Simulation summary

At the DFT-HSE06 level, phoenicochroite (dilead chromate oxide) shows a computed E_gap of 3.02 eV. In the lab, Pb2CrO5 (C2/m) shows a band gap of 2.4 eV (film, spectral photoconductivity).
At the r²SCAN, with independent particles level, double perovskite La₂ZnIrO₆ (gap: own) shows a thickness for OD 3 at 193 nm of 86 nm, a 193 nm refractive index (RI) of the film of 2.39 and a film k at 193 nm of 1.21.
At the DFT-r2SCAN level, a (11-22) slab of Ge1 H1 Nb1 in P-6m2 shows a γ_surf of 2.09 J m⁻².
At the DFT-r2SCAN level, C4 Hf1 Ta3 in Cmmm shows a ratio of the second-largest to the largest principal plasma energy of 0.99, a fraction of incident solar radiation absorbed by a flat surface of 36 %, a daylight transmittance at a film thickness of 10 nm of 54 %, a −Re(ε)/Im(ε) at a wavelength of 633 nm of 0.87, an optical reflectance for 633 nm light of 61 % and a polarization contrast in reflectance at 633 nm of 3 points.